Simulation summary

ScGaO3 [No. 155] | SevenNet-l3i5 (machine-learned potential) | VRH shear modulus G 74.48 GPa | VRH-averaged elastic modulus E 196.5 GPa | elastic constant C11 310.1 GPa | elastic constant C12 148.3 GPa | elastic constant C13 116.6 GPa | elastic constant C33 262.0 GPa
ordered InAs0.5Sb0.5 [No. 160] | DFT (PBEsol) | atomic volume 31.4 Å^3/atom
Pb3Ti2SiO9 [P4/mmm], at 2.5 GPa | DFT (PBEsol) | effective mass of electrons 0.61 mₑ
rock-salt indium mononitride [No. 225], -0.75% biaxial strain in the (001) plane | DFT (PBE) (remark: doubtful) | density of states within about 0.2 eV of the Fermi energy 0.014 states/eV per atom
ordered Si0.5Ge0.5Se0.5S1.5 [No. 1] | DFT (PBEsol) | density ρ 3.240 g cm⁻³ | average distance from each atom to its closest neighbor 2.182 Å | lattice constant a 5.575 Å | cell length b 5.682 Å | c-axis length 5.923 Å | mean Si-site bond distance (CN = 4) 2.176 Å
Sb2SeTe2 [No. 160], +1.6% biaxial strain in the (0001) plane | PBE+D3(BJ) (remark: doubtful: the gap is so narrow that the bands may be crossed or inverted) | calculated energy band gap 0.12 eV [measured: unstrained Sb2SeTe2 (alloy, R-3m): band gap = 0.42 eV (98 K, FTIR)]
ordered WVSe1.5Te2.5 [No. 156] | rev-vdW-DF2 | atomic volume 23.3 Å^3/atom
CsCl-type TiFe | r2SCAN meta-GGA (remark: doubtful) | density of states within about 0.2 eV of the Fermi energy 0.202 states/eV per atom
wurtzite aluminium nitride, at 5 GPa | DFT (PBEsol) (remark: without LO-TO splitting) | highest Γ-point phonon frequency 735 1/cm [measured: AlN (F-43m): highest zone-centre phonon = 646 cm⁻¹ (film, infrared spectroscopic ellipsometry)]
ordered ZnSe0.5Te0.5 [No. 6], Pm order with 44% unlike pairs | DFT (PBE) (remark: doubtful: it includes the strain energy of another functional's geometry) | formation energy -0.55 eV atom⁻¹
Sc3RuC4 [Immm], -1% biaxial strain in the (001) plane | DFT (PBEsol) | maximum first-shell bond length around carbon 1.424 Å | lattice strain Δd/d0 of the (001) planes 0.591 %
cubic aluminium antimonide | DFT (PBE) (remark: doubtful) | effective mass of electrons 0.17 mₑ [measured: electron mass = 0.39 m_e (300 K)]
ordered Sn0.5Si0.5O2 [No. 65], -1% uniaxial strain along [001] | DFT (PBEsol) | E(ε) − E(0) 1.224 meV atom⁻¹ | uniaxial normal stress (compression negative) -3.840 GPa
ordered Hf0.375Zr0.375Ti0.25O2 [No. 5], +0.5% biaxial strain in the (010) plane | DFT (PBE) | E(ε) − E(0) 0.462 meV atom⁻¹ | ⟨σ∥⟩ (tension positive) 1.609 GPa
ordered Ta0.5Nb2.5CN2 [No. 12], +0.8% biaxial strain in the (010) plane | r2SCAN meta-GGA | atomic volume 11.0 Å^3/atom
TiNbO4 [No. 115] | DFT (PBEsol) | density ρ 5.639 g cm⁻³ | average distance from each atom to its closest neighbor 1.961 Å | lattice constant a 3.449 Å | c-axis length 5.070 Å | mean Ti-site bond distance (CN = 4) 1.963 Å
ordered CoGe0.625Si0.375 [No. 146], at 9 GPa | DFT (PBE) | calculated energy band gap 0.00 eV
GeHf2O6 [No. 21], +1% biaxial strain in the (100) plane | HSE06@PBE | calculated min. direct gap 6.089 eV
ordered Ge0.25Si0.75 [No. 31], +3% biaxial strain in the (010) plane | Tersoff (force field) (remark: without LO-TO splitting) | highest Γ-point phonon frequency 503 1/cm [measured: Ge0.25Si0.75 (diamond-type random alloy, Fd-3m): highest zone-centre phonon = 502 cm⁻¹ (film, 300 K, Raman scattering)]
VPt3 [Pm-3m], -1% biaxial strain in the (111) plane | PET-OMat-S (machine-learned potential) | atomic volume 14.8 Å^3/atom [measured: unstrained VPt3 (Pm-3m): volume = 14.49 Å³/atom (diffraction)]
Cs2NaCrF6 [No. 225] | PBE+U | maximum atom-resolved spin moment 2.827 μB
Y2NBr3 [No. 72], at 4.5 GPa | r2SCAN meta-GGA | hole effective mass (harmonic mean over directions) 0.665 mₑ
ordered Ge0.375Si0.625 [No. 35] | GFN1-xTB (tight binding) | lowest optical phonon frequency at Γ (imaginary shown as negative) 72.85 1/cm
barium lithium hydride [No. 221] | PBE0@PBE | calculated min. direct gap 4.264 eV
CaMnSe2 [No. 141] | DFT (PBE) | magnetic moment 0.00 μ_B/atom
NiAs-type titanium(II) telluride [No. 194] | DFT (PBE) | atomic volume 21.2 Å^3/atom [measured: volume = 20.34 Å³/atom (diffraction)]
bcc Fe [Im-3m], -2.4% uniaxial strain along [001] | PET-OMat-S (machine-learned potential) | atomic volume 11.3 Å^3/atom [measured: unstrained Fe (Im-3m): volume = 11.64 Å³/atom (10 K, diffraction)]
K2NaCl3 [No. 164], P3m1 order with 17% unlike pairs | DFT (PBE) | formation energy -1.92 eV atom⁻¹
BaSi [Cmcm] | DFT (PBEsol) | D(EF) 0.377 states/eV per atom
In3As2Sb [P3m1] | MACE-MPA-0 (machine-learned potential) | VRH shear modulus G 18.04 GPa | VRH-averaged elastic modulus E 47.88 GPa | elastic constant C11 76.41 GPa | elastic constant C12 34.01 GPa | elastic constant C13 28.75 GPa | elastic constant C33 79.89 GPa
Co3GaSnS2 [No. 166] | PET-OMat-S (machine-learned potential) (remark: without LO-TO splitting) | highest Γ-point phonon frequency 439 1/cm
YScIn2N4 [Fmmm], -1.5% uniaxial strain along [010] | vdW-DF | hole effective mass (harmonic mean over directions) 0.538 mₑ | E(ε) − E(0) 1.779 meV atom⁻¹ | uniaxial normal stress (compression negative) -2.900 GPa